With vdW-DF-C09, we obtain for Mo3TaTi2 [Cmmm, #65] a density of electronic states g(E) within roughly 0.2 eV on either side of the Fermi level of 1.074 states/eV per atom.
Experimentally, In2O3 (R-3c) at ambient pressure has a = 5.487, c = 14.51 Å (diffraction). Experimentally, In2O3 (rhombohedral, R-3c) at ambient pressure has a density of 7.31 g/cm³ (calculated from the unit cell). Calculations on rhombohedral diindium trioxide (pressurized to 2 GPa) with PBEsol yield an a-axis length of 5.503 Å, a cell parameter along the c axis of 14.46 Å, a ρ of 7.296 g/cc, an average nearest-neighbour interatomic distance of 2.124 Å and a mean distance between the indium site and the 6 closest atoms of 2.188 Å.
With PBE, we obtain for VTaSe5 [I4mm, #107] (pressurized to 0.5 GPa) a ΔV/V_0 of -1.397 %.
Calculations on NiPdCoMn [Pmmm, #47] (-3% equibiaxial strain in (100), other strain components zero) with r²SCAN yield a calculated energy band gap of 0.00 eV.
Calculations on AuAlO2 [R-3m] with PBE (remark: doubtful) yield a hole effective mass (harmonic mean over directions) of 0.459 m_e.
Calculations on SnCuAg [I4/mmm, #139] (uniaxially strained by +2% along [110]) with revTPSS yield a calculated energy band gap of 0.00 eV.
With r²SCAN, we obtain for SnGeSi2O8 [P1, #1] (uniaxially strained by +0.75% along [001]) an electron effective mass of 0.70 m_e.
Calculations on orthorhombic zinc germanium dinitride (ε_biax = -1.2% in the (010) plane) with PBE yield an electron effective mass of 0.18 m_e.
Calculations on CTi3O8 [P3m1, #156] with GFN1-xTB (tight binding) yield a calculated energy band gap of 3.10 eV.
Calculations on Al2NiPt [P4/mmm, #123] (+2.25% shear, axes [010] and [001]) with PBEsol yield a lowest Γ-point phonon frequency excluding acoustic modes (imaginary reported as negative) of 109.2 1/cm.
Calculations on Zr2MgPbO6 [R3m, #160] with SevenNet-0 (machine-learned potential) yield a lowest Γ-point phonon frequency excluding acoustic modes (imaginary reported as negative) of -166.0 1/cm.
With PBEsol, we obtain for InYN2 [P4/mmm, #123] (remark: without LO-TO splitting) an ω_max(Γ) of 461 1/cm.
With LDA, we obtain for VHf2IrO8 [Cmm2, #35] an E_form of -2.90 eV atom⁻¹.
With GW (G₀W₀@PBEsol), we obtain for AlB2N3 [Imm2, #44] (+0.75% shear, axes [010] and [001]) a calculated minimum direct band gap of 4.827 eV.
With PBE, we obtain for WSiC2 [P6_3mc, #186] (ε_biax = -3% in the (11-20) plane) a density of electronic states g(E) within roughly 0.2 eV on either side of the Fermi level of 0.440 states/eV per atom.
Calculations on Ni2Ca [Fd-3m, #227] (at the lattice parameters of CaPd2) with PBE yield a C44 of 23.60 GPa, a maximum site-projected spin moment of 0.221 μB, a ν_VRH of 0.205, a longitudinal acoustic velocity (polycrystalline average) of 3.578 km/s, a transverse elastic wave velocity in the polycrystal of 2.180 km/s and a θ_D from the mean sound velocity of 267.1 K.
Calculations on AlRuLa2O6 [P4/mmm, #123] (pressurized to 3 GPa) with PET-OMat-S (machine-learned potential) yield a cell volume per atom of 11.6 Å3/atom.
With r²SCAN, we obtain for Ni3Sn2Bi2 [C2/m] (+4.5% biaxial strain in the (001) plane) an a-axis length of 13.05 Å and a lattice parameter b of 4.288 Å.
When ZnO (zincite, P63mc) is measured, the bulk modulus is 142.6 GPa (single crystal, 298 K, adiabatic, constant electric field). Calculations on ZnO [F-43m] with SevenNet-l3i5+D3(BJ) (machine-learned potential) yield a bulk modulus K of 142 GPa.
With PET-OMat-S (machine-learned potential), we obtain for Cu3Ni [Pmm2, #25] a cell volume per atom of 11.5 Å3/atom.
With LDA, we obtain for a 2D sheet of ordered Cd0.75Zn0.25Br2 (at the lattice parameters of Cd3ZnCl8) a calculated minimum direct band gap of 3.272 eV.
Calculations on ScAu2FeO4 [C2/m] (-0.5% biaxial strain in the (001) plane) with vdW-DF-cx yield a magnetic moment per atom of 0.00 μB/atom.
In experiments on WLa2O6 (Pmn21), the volume is 15.04 Å³/atom (298 K, diffraction). Calculations on WLa2O6 [I-42m, #121] with PET-OMAD-S (machine-learned potential) yield a cell volume per atom of 17.0 Å3/atom.
Calculations on a sheet of W2S3Se (+2% biaxial strain in its plane) with LDA (remark: doubtful) yield an ionization energy of 5.55 eV.